Simulation summary

Compound; Space group; System; Theory; Remark; Result; lab value
Nb5Ta; C2/m, No. 12; -; DFT-LDA; -; density of states within about 0.2 eV of the Fermi level 1.498 states/eV per atom; -
Cu2ZnSnS4; I-4; +2% uniaxial strain along [001]; HSE12s; without LO-TO splitting; highest zone-center phonon frequency 359 cm-1; unstrained Cu2ZnSnS4 (I-4): highest zone-centre phonon = 352 cm⁻¹ (single crystal, polarised Raman scattering)
Pd5Ag3; Cmmm; -; HSE; -; density of states within about 0.2 eV of the Fermi level 0.478 states/eV per atom; -
Mg3ZnCd; Cm; -; r²SCAN; -; "density 4.006 g/cm³; mean distance to the nearest neighbour 2.734 Å; mean distance from Zn to its 10 nearest neighbours 2.910 Å; mean distance from Cd to its 10 nearest neighbours 2.927 Å"; -